Computed values

We ran r2SCAN on CsYF4 (cesium yttrium fluoride) (Fmmm, #69) and found that its average volume per atom is 18.4 Å³/atom.

We ran r2SCAN+rVV10 on C9Cl8Li2Mg3 (P-3m1, #164) and found that its average volume per atom is 16.5 Å³/atom.

When BReSi2W4 (I4/mcm, #140) is calculated with r2SCAN, the average volume per atom is 13.3 Å³/atom.

We ran r2SCAN on LiAuO2 (C2/m) and found that its average volume per atom is 11.3 Å³/atom.

We ran r2SCAN on SrPt(CN)2 (R-3m) and found that its average volume per atom is 20.9 Å³/atom.

We ran r2SCAN on iron mononitride (F-43m, #216) and found that its average volume per atom is 10.9 Å³/atom. When FeN (F-43m) is measured, the volume is 9.99 Å³/atom (diffraction).

We ran PBE on ZrBe2H2 (zirconium beryllium hydride) (P-3m1, #164) and found that its average volume per atom is 8.4 Å³/atom.

When Rb2LiLaCl6 (P21/c) is calculated with r2SCAN+rVV10, the average volume per atom is 28.7 Å³/atom.

When H6Li2Si (P-31m, #162) is calculated with HSE06, the average volume per atom is 7.7 Å³/atom.

We ran r2SCAN on nickel chromite (C2/m, #12) and found that its average volume per atom is 10.2 Å³/atom. As measured, NiCr2O4 (I41/amd) has a volume of 10.07 Å³/atom (diffraction).

We ran r2SCAN on VCr2Si (vanadium chromium silicide) (Fm-3m, #225) and found that its average volume per atom is 12.4 Å³/atom.

We ran r2SCAN+U on trevorite (nickel ferrite) and found that its average volume per atom is 10.8 Å³/atom.

When As8S14 (P-1, #2) is calculated with r2SCAN+D4, the average volume per atom is 27.0 Å³/atom.

When CdMn3O6 (R3) is calculated with r2SCAN+U, the average volume per atom is 10.8 Å³/atom.

When Pa2VO6 (protactinium vanadium oxide) (C2/m, #12) is calculated with r2SCAN, the average volume per atom is 12.4 Å³/atom.

We ran r2SCAN on Mg2ScAlTe5 (magnesium scandium aluminum telluride) (P3m1, #156) and found that its average volume per atom is 29.1 Å³/atom.

We ran PBE on bismuth sulfoiodide (Pnma, #62) and found that its average volume per atom is 35.1 Å³/atom. Experimentally, it has a volume of 29.62 Å³/atom (diffraction).

When SrNi4Cu (P-6m2) is calculated with r2SCAN, the average volume per atom is 14.3 Å³/atom.

When intermetallic LiPd2 (Fd-3m, #227) is calculated with PBEsol, the average volume per atom is 16.2 Å³/atom.

We ran r2SCAN on CsH4 (cesium hydride) (P63/m, #176) and found that its average volume per atom is 29.4 Å³/atom.

We ran r2SCAN on strontium perchlorate (C2/m, #12) and found that its average volume per atom is 12.8 Å³/atom. In experiments on Sr(ClO4)2 (Pbca), the volume is 14.79 Å³/atom (298 K, diffraction).

We ran PBE on IrGe (Pnma) and found that its average volume per atom is 16.0 Å³/atom. Experiment gives it a volume of 15.37 Å³/atom (diffraction).

We ran r2SCAN+rVV10 on KAuI3 (potassium gold iodide) (C2/m, #12) and found that its average volume per atom is 38.6 Å³/atom. Measurements on KAuI3 (P21/c) find a volume of 39.01 Å³/atom (diffraction).

We ran r2SCAN on Li2ThRe2O7 (lithium thorium rhenium oxide) (I4/mmm, #139) and found that its average volume per atom is 11.8 Å³/atom.